ZrTe2S (No. 11), fixed TiTe2S cell by r²SCAN+D3(BJ) => computed Eg 0.00 eV
V3Ru (No. 63) by DFT-PBEsol => density of electronic states g(E) within roughly 0.2 eV on either side of the Fermi level 0.552 states/eV per atom
Y2GeC (R-3m), on the lattice of Y2SnC by hybrid DFT (HSE06) => computed Eg 0.00 eV
Ti2Cu5Pd (I4/mmm) by DFT-PBEsol => density of electronic states g(E) within roughly 0.4 eV on either side of the Fermi level 1.351 states/eV per atom, spin polarization ratio near the Fermi energy 8.51 %, Hill shear modulus 36.89 GPa, aggregate Young's modulus Y (VRH) 102.6 GPa, highest Gamma-point phonon wavenumber of the calculated cell 243.1 cm^-1, largest on-site spin moment 0.329 μ_B
Na2HgBr2Cl2 (Cmmm) by PET-OMAD-S+D3(BJ) (machine-learned potential) (remark: doubtful: the cell and its end members may not have kept one structure) => enthalpy of mixing ΔH_mix from the Cmmm end members Na2HgBr4 and Na2HgCl4 -20.00 meV per atom
ZrTaSi (No. 139) by hybrid DFT (HSE06) (remark: doubtful: it includes the strain energy of another functional's geometry) => total energy with respect to the P4/nmm structure -1.37 meV per atom
SrGaScS4 (P4/nbm) by MACE-MPA-0 (machine-learned potential) => C44 7.17 GPa, VRH Poisson's ratio 0.307, polycrystalline longitudinal elastic wave velocity vl 3.651 km/s, polycrystalline transverse sound velocity 1.925 km/s, Debye temperature from elastic constants 217.2 K
Rh2Pt (Immm) by MACE-MPA-0 (machine-learned potential) => mean atomic volume 14.6 A^3/atom
RbAuO2 (No. 63) by r²SCAN+D3(BJ) => mean atomic volume 20.8 A^3/atom; vs observed: volume = 20.89 Å³/atom (diffraction)
SrCuGa2Sn (No. 44) by SevenNet-l3i5 (machine-learned potential) (remark: without LO-TO splitting) => maximum zone-center phonon frequency (no LO-TO splitting) 211 cm^-1
L10 TaIr by DFT-PBEsol => Debye temperature from elastic constants 329.8 K
RbNaZn2As2 (No. 99) by hybrid DFT (HSE06) => a 4.240 angstrom, unit-cell parameter c 8.349 angstrom, ρ_calc 4.304 g/cm^3, average distance from each atom to its closest neighbor 2.806 angstrom, average distance from Zn to its 4 nearest neighbors 2.607 angstrom